{"compound": "cubic Ca₂FeLaO₆", "space_group": "#225", "method": "r²SCANh", "remark": "not the ground state", "net magnetic moment [μB per atom]": 0.3}
{"compound": "L12 Al₃Nb", "method": "SevenNet-l3i5 (machine-learned potential)", "lowest optical phonon at the zone centre (negative if imaginary) [cm⁻¹]": 166.5}
{"compound": "orthorhombic CdO₃Sr₂", "space_group": "#71", "method": "GGA-PBEsol", "formation energy [eV per atom]": -2.1}
{"compound": "RuGa3", "space_group": "P42/mnm", "experiment": "a = 6.473, c = 6.706 Å (diffraction)", "method": "r2SCAN meta-GGA", "density [g/cm³]": 7.339, "mean distance to the nearest neighbour [Å]": 2.446, "lattice constant a [Å]": 6.460, "lattice constant c [Å]": 6.727, "mean distance from the Ru site to its 9 nearest neighbours [Å]": 2.554}